crystal; symmetry; case; lab value; theory; remark; ionization potential (IP) [eV]
MgO; Fm-3m; (110) surface, 4.5 Å film; MgO (Fm-3m): ionisation energy 6.7 eV (MIES); LDA; -; 4.36
sodium silver chloride Na2Ag3Cl5; C2/m, #12; (010) surface plane, slab thickness = 5.9 Å; -; HSEsol; -; 6.29
beta-tritin tetranitride(0001) surface; -; slab thickness = 8.6 Å; Sn3N4 (Fd-3m): ionisation energy 5.9 eV (film); PBE+D3(BJ); -; 5.82
ordered Ga0.5Al0.5P(010) surface; Pmc2_1, #26; slab thickness = 20.2 Å; -; PBE+SOC; -; 5.46
wurtzite CdSe; P63mc; (10-10) surface, 3.8 Å film; CdSe (wurtzite, P63mc): ionisation energy 6.5 eV; WC; -; 5.64
Ga2PAs; C2/m; (100) surface, 19.7 Å film; -; PBEsol+D3; -; 4.57
zinc-blende tin monocarbide(110) surface; F-43m, #216; 3.6 Å thick hydrogen-passivated film; -; PBE+D3(BJ); -; 5.01
SSeW; R3m, #160; 2D slab, 2-layer-thick film; -; r²SCAN; doubtful; 5.81
aluminium antimonide(110) surface; -; slab thickness = 13.2 Å; ionisation energy 5.22 eV ((110) face); RPBE; -; 4.77
Al5Ga3Se4Te4; -; neutral selenium vacancy (VSe) (site 2 of 3) in a sheet, 32-atom supercell; -; PBEsol; doubtful; 5.14
Ge4SSe3; -; neutral Se vacancy (site 2 of 3) in a sheet, 32-atom cell; -; PBE; doubtful: the k-points may have missed a band edge, or a crossing of bands; 4.38
As2GaIn2Sb(100) surface; Imm2, #44; slab thickness = 6.5 Å; -; r²SCAN; -; 5.10
As2Ga2InP(100) surface; Imm2, #44; slab thickness = 8.1 Å; -; PBE; -; 4.90
ordered Ga0.4Al0.6As(100) surface; I-4m2, #119; slab thickness = 4.1 Å; -; PBE; -; 5.47
BInP2(11-20) surface; P3m1, #156; slab thickness = 7.3 Å; -; PBE+D3(BJ); -; 4.84
ordered Mg0.5Zn0.5Cl2; C2/m, #12; 2D slab, 1 ML; -; HSE06@PBE; -; 8.97
Mo2Se3Te5W2; -; 2D slab; -; HSE06@PBE; doubtful; 5.02
ordered Si0.5Ge0.5(001) surface; Pmma, #51; 22.4 Å thick hydrogen-passivated film; -; SCAN; -; 4.73
yttrium scandium indium nitride Y2ScInN4; R-3m, #166; (11-20) surface plane, slab thickness = 5.0 Å; -; PBE; -; 3.28
corundum-type gallium sesquioxide(0001) surface; -; slab thickness = 11.2 Å; -; r²SCAN; -; 6.98
bismuth sulphide; -; 2D slab; -; PBEsol; -; 5.90
MgZnBr4; C2/m; sheet, 2 layers; -; PBE+D3(BJ); -; 7.10
ordered Hf0.5Zr0.5S2; C2/m, #12; 2D slab, 3-layer-thick film; -; PBE+D3(BJ); -; 6.34
alpha-PbO2-type GeO2; Pbcn; (100) surface, 8.6 Å film; -; PBE; -; 8.37